First-principles data

Compound, Symmetry, Method, Volume [Å³ per atom], measured
V2CrPd, Ama2, GGA-PBEsol, 13, -
HfRuCoAl, Imm2, HISS, 14, -
EuAg2Si2, Fmmm, GGA-PBEsol, 19, EuAg2Si2 (I4/mmm): volume 19.48 Å³/atom (diffraction)
Hg2Zn3Se3Te2, R3m, r2SCAN meta-GGA, 28, -
Ti4Pt5Zn, P4/mmm, r2SCAN meta-GGA, 15, -
Ru2Sn3Pb, Fmm2, SevenNet-l3i5 (machine-learned potential), 21, -
Ca6SeTe2S3, C2, HSE06 hybrid DFT, 27, -
Zr4CuSe4S4, F-43m, SevenNet-l3i5 (machine-learned potential), 23, -